{"compound": "TlLuSe2", "space_group": "R-3m, #166", "method": "r2SCAN+rVV10", "change of the mean refractive index with pressure [10⁻³ per GPa]": 25.17, "largest stress-optic coefficient [per TPa]": 34.9, "largest acousto-optic figure of merit for longitudinal sound [10⁻¹⁵ s³/kg]": 61.97}
{"compound": "Pr3Al5O12", "space_group": "Ia-3d, #230", "method": "HSE06", "remark": "4f levels left out", "theoretical least direct gap [eV]": 5.27}
{"compound": "BaTi2O5", "space_group": "C2/m", "method": "r2SCAN+rVV10", "volume [Å³/atom]": 13, "observed": "volume = 12.68 Å³/atom (diffraction)"}
{"compound": "AuI", "space_group": "P42/ncm", "method": "HSE06", "theoretical band gap [eV]": 2.2}
{"compound": "Cs2Al[B(OH)4](OH)4", "space_group": "P-4, #81", "method": "r2SCAN", "net moment [μB/atom]": 0.0}
{"compound": "rhenium ditelluride", "space_group": "P21/c, #14", "method": "r2SCAN+rVV10", "volume [Å³/atom]": 23}
{"compound": "YHfSb", "space_group": "I4/mmm, #139", "method": "r2SCAN", "volume [Å³/atom]": 25}
{"compound": "RhPb2", "space_group": "I4/mmm", "method": "isotropic Eliashberg theory in PBEsol", "superconducting temperature by isotropic Eliashberg theory [K]": 7.1, "observed": "RhPb2 (C16, I4/mcm): superconducting temperature = 2.66 K"}
{"compound": "LaH2", "space_group": "P-62m", "method": "r2SCAN", "largest atomic moment [μB]": 0.12, "magnetisation [T]": 0.13, "size of the spin polarisation at Fermi level [%]": 19}
{"compound": "YInTe2", "space_group": "R-3m, #166", "method": "rev-vdW-DF2", "net moment [μB/atom]": 0.0}
{"compound": "ordered Ga0.5Al0.5As", "space_group": "R3m, #160", "method": "G0W0 from r2SCAN", "least direct gap by G0W0 from r2SCAN [eV]": 2.07, "excess of the least direct gap over the band gap by G0W0 from r2SCAN [eV]": 0.00}
{"compound": "Sc2RhBr2", "space_group": "P-3m1, #164", "method": "r2SCAN+rVV10, for the best-conducting or the mean polarisation", "energy of the lowest plasmon for the best-conducting or the mean polarisation [eV]": 16.93}
{"compound": "TiNbS2", "space_group": "P-6m2, #187", "method": "r2SCAN", "phonon-limited resistivity at 300 K along the best direction in r2SCAN [μΩ cm]": 15.50, "ratio of the highest to the lowest resistivity by direction in r2SCAN": 1.42, "phonon-limited resistivity at 77 K by Ziman's formula in r2SCAN [μΩ cm]": 1.75, "rise of the phonon-limited resistivity with temperature at 300 K in r2SCAN [% per K]": 0.40, "Drude lifetime of the electrons at 300 K in r2SCAN [fs]": 12.8, "plasma energy in r2SCAN [eV]": 4.45}
{"compound": "Tl3AsTe3", "space_group": "P1, #1", "method": "r2SCAN+rVV10", "volume [Å³/atom]": 34}
{"compound": "KLaTiO4", "space_group": "P4/nmm, #129", "method": "r2SCAN", "volume [Å³/atom]": 14, "observed": "volume = 14.20 Å³/atom (298 K, diffraction)"}
{"compound": "NaTiF5", "space_group": "Immm, #71", "method": "PBEsol", "net moment [μB/atom]": 0.0}